Computed values

orthorhombic ordered Sr0.5Ca0.5Ga2 (Imm2, No. 44) / DFT-r2SCAN / shear modulus G 37.6 GPa / E 90.7 GPa / negative ratio of transverse to axial strain 0.21 / density 5.06 g/cc / inverse volume compressibility 51.3 GPa / universal anisotropy index A^U 0.20
orthorhombic bismuth tantalate (Pnc2, No. 30) / DFT-r2SCAN / shear modulus G 37.3 GPa / E 101 GPa / negative ratio of transverse to axial strain 0.35 / density 9.16 g/cc / inverse volume compressibility 103 GPa / universal anisotropy index A^U 2.2; vs experimental value: BiTaO4 (phase not stated): density 9.149 g/cm³ (from XRD lattice parameters)
V5Mo2Rh (I4/mmm) / DFT-r2SCAN / shear modulus G 95.4 GPa / E 252 GPa / negative ratio of transverse to axial strain 0.32 / density 8.29 g/cc / inverse volume compressibility 234 GPa / universal anisotropy index A^U 0.60
tetragonal Pd4Se (P-421c, No. 114) / DFT-r2SCAN / shear modulus G 38.8 GPa / E 107 GPa / negative ratio of transverse to axial strain 0.38 / density 10.6 g/cc / inverse volume compressibility 149 GPa / universal anisotropy index A^U 0.16; vs experimental value: density 10.74 g/cm³ (pycnometry)
hexagonal Ca6GaSn2 (P-62m, No. 189) / DFT-r2SCAN / shear modulus G 25.6 GPa / E 61.7 GPa / negative ratio of transverse to axial strain 0.21 / density 3.22 g/cc / inverse volume compressibility 35.1 GPa / universal anisotropy index A^U 0.08
monoclinic GaWMoO6 (Pc, No. 7) / r2SCAN+U / shear modulus G 108 GPa / E 282 GPa / negative ratio of transverse to axial strain 0.30 / density 7.51 g/cc / inverse volume compressibility 240 GPa / universal anisotropy index A^U 1.1
VRh2Al3 (P4/mmm) / DFT-r2SCAN / shear modulus G 93.6 GPa / E 237 GPa / negative ratio of transverse to axial strain 0.27 / density 6.82 g/cc / inverse volume compressibility 170 GPa / universal anisotropy index A^U 0.73
rhombohedral YScSb2 (R-3m, No. 166) / r2SCAN+rVV10 / shear modulus G 41.0 GPa / E 103 GPa / negative ratio of transverse to axial strain 0.25 / density 5.74 g/cc / inverse volume compressibility 68.8 GPa / universal anisotropy index A^U 1.1
post-perovskite sodium magnesium fluoride / DFT-r2SCAN / shear modulus G 38.7 GPa / E 98.4 GPa / negative ratio of transverse to axial strain 0.27 / density 3.18 g/cc / inverse volume compressibility 70.5 GPa / universal anisotropy index A^U 0.73; vs experimental value: bulk modulus 54 GPa (powder, high-pressure XRD equation of state extrapolated to zero pressure); NaMgF3 (orthorhombic perovskite): shear modulus 46.7 GPa (298 K, isotropic average); NaMgF3 (orthorhombic perovskite, Pnma): density 3.058 g/cm³ (298 K)
hexagonal Mg3CuAl3Ge2 (P-62m, No. 189) / DFT-r2SCAN / shear modulus G 46.1 GPa / E 115 GPa / negative ratio of transverse to axial strain 0.25 / density 3.88 g/cc / inverse volume compressibility 76.9 GPa / universal anisotropy index A^U 0.10
tetragonal CaNb2Ru3 (P4/mmm, No. 123) / DFT-r2SCAN / shear modulus G 75.0 GPa / E 191 GPa / negative ratio of transverse to axial strain 0.28 / density 8.49 g/cc / inverse volume compressibility 140 GPa / universal anisotropy index A^U 0.34
orthorhombic Y2PtCu (Pmn21, No. 31) / DFT-r2SCAN / shear modulus G 30.2 GPa / E 81.8 GPa / negative ratio of transverse to axial strain 0.35 / density 8.30 g/cc / inverse volume compressibility 91.8 GPa / universal anisotropy index A^U 0.16
monoclinic Ti5NbC6 (C2/m, No. 12) / DFT-r2SCAN / shear modulus G 204 GPa / E 489 GPa / negative ratio of transverse to axial strain 0.20 / density 5.42 g/cc / inverse volume compressibility 272 GPa / universal anisotropy index A^U 0.00
tetragonal La3Mg2 (I4/mmm, No. 139) / DFT-r2SCAN / shear modulus G 20.5 GPa / E 50.2 GPa / negative ratio of transverse to axial strain 0.22 / density 4.68 g/cc / inverse volume compressibility 30.3 GPa / universal anisotropy index A^U 2.1
Sr2CeThAs4 (P2/m) / r2SCAN+rVV10 / shear modulus G 39.3 GPa / E 97.8 GPa / negative ratio of transverse to axial strain 0.24 / density 6.09 g/cc / inverse volume compressibility 63.4 GPa / universal anisotropy index A^U 0.69
cubic Zr6ZnSn (Pm-3, No. 200) / DFT-r2SCAN / shear modulus G 54.9 GPa / E 140 GPa / negative ratio of transverse to axial strain 0.27 / density 7.03 g/cc / inverse volume compressibility 102 GPa / universal anisotropy index A^U 0.13
cubic Y4CoIn (F-43m, No. 216) / DFT-r2SCAN / shear modulus G 27.6 GPa / E 70.7 GPa / negative ratio of transverse to axial strain 0.28 / density 5.62 g/cc / inverse volume compressibility 53.6 GPa / universal anisotropy index A^U 0.02
Hf6GeSb2 (P-62m) / DFT-r2SCAN / shear modulus G 65.2 GPa / E 168 GPa / negative ratio of transverse to axial strain 0.29 / density 12.2 g/cc / inverse volume compressibility 132 GPa / universal anisotropy index A^U 0.04
hexagonal Ti6SiAs2 (P-62m, No. 189) / DFT-r2SCAN / shear modulus G 84.6 GPa / E 213 GPa / negative ratio of transverse to axial strain 0.26 / density 5.41 g/cc / inverse volume compressibility 147 GPa / universal anisotropy index A^U 0.05
HoAuIn (P-62m) / DFT-r2SCAN / shear modulus G 41.5 GPa / E 109 GPa / negative ratio of transverse to axial strain 0.31 / density 11.8 g/cc / inverse volume compressibility 94.8 GPa / universal anisotropy index A^U 2.3
rhombohedral InTiS2 (R-3m, No. 166) / DFT-r2SCAN / shear modulus G 22.3 GPa / E 57.7 GPa / negative ratio of transverse to axial strain 0.30 / density 4.41 g/cc / inverse volume compressibility 46.5 GPa / universal anisotropy index A^U 4.4
tetragonal Mg2Ga2Al (P4/mbm, No. 127) / DFT-r2SCAN / shear modulus G 25.9 GPa / E 68.2 GPa / negative ratio of transverse to axial strain 0.31 / density 3.78 g/cc / inverse volume compressibility 60.8 GPa / universal anisotropy index A^U 0.36
monoclinic Zr5Te8 (C2/m, No. 12) / r2SCAN+rVV10 / shear modulus G 32.2 GPa / E 80.1 GPa / negative ratio of transverse to axial strain 0.24 / density 6.49 g/cc / inverse volume compressibility 51.7 GPa / universal anisotropy index A^U 0.27
orthorhombic Ni3Ir2Ga3 (Cmmm, No. 65) / DFT-r2SCAN / shear modulus G 91.3 GPa / E 240 GPa / negative ratio of transverse to axial strain 0.31 / density 12.6 g/cc / inverse volume compressibility 216 GPa / universal anisotropy index A^U 0.27
trigonal Li2CeBr6 (P-31m, No. 162) / r2SCAN+rVV10 / shear modulus G 8.5 GPa / E 21.7 GPa / negative ratio of transverse to axial strain 0.27 / density 4.14 g/cc / inverse volume compressibility 15.3 GPa / universal anisotropy index A^U 1.2
LiRuSn4 (I4/mcm) / DFT-r2SCAN / shear modulus G 53.4 GPa / E 131 GPa / negative ratio of transverse to axial strain 0.22 / density 7.80 g/cc / inverse volume compressibility 78.4 GPa / universal anisotropy index A^U 0.20
monoclinic Bi3GaO6 (P21/c, No. 14) / DFT-r2SCAN / shear modulus G 52.5 GPa / E 140 GPa / negative ratio of transverse to axial strain 0.33 / density 9.49 g/cc / inverse volume compressibility 140 GPa / universal anisotropy index A^U 0.29
tetragonal CrFeRh4Ga2 (P4/mmm, No. 123) / DFT-r2SCAN / shear modulus G 99.3 GPa / E 258 GPa / negative ratio of transverse to axial strain 0.30 / density 10.1 g/cc / inverse volume compressibility 215 GPa / universal anisotropy index A^U 0.48
tetragonal Zr2TiZn (P4/mmm, No. 123) / DFT-r2SCAN / shear modulus G 47.7 GPa / E 123 GPa / negative ratio of transverse to axial strain 0.29 / density 6.41 g/cc / inverse volume compressibility 96.4 GPa / universal anisotropy index A^U 0.55
orthorhombic chromium diantimonide (Pnnm, No. 58) / DFT-r2SCAN / shear modulus G 45.9 GPa / E 112 GPa / negative ratio of transverse to axial strain 0.22 / density 6.98 g/cc / inverse volume compressibility 66.7 GPa / universal anisotropy index A^U 0.41; vs experimental value: density 7.25 g/cm³ (loellingite, 80 K); CrSb2 (I4/mcm): bulk modulus 77 GPa (synchrotron powder XRD in a diamond anvil cell)
tetragonal Mg9GaSn2 (P4/mmm, No. 123) / DFT-r2SCAN / shear modulus G 27.5 GPa / E 69.1 GPa / negative ratio of transverse to axial strain 0.26 / density 3.38 g/cc / inverse volume compressibility 47.1 GPa / universal anisotropy index A^U 0.08
monoclinic Cu3Au4Al2 (C2/m, No. 12) / DFT-r2SCAN / shear modulus G 29.8 GPa / E 83.9 GPa / negative ratio of transverse to axial strain 0.41 / density 12.9 g/cc / inverse volume compressibility 153 GPa / universal anisotropy index A^U 5.6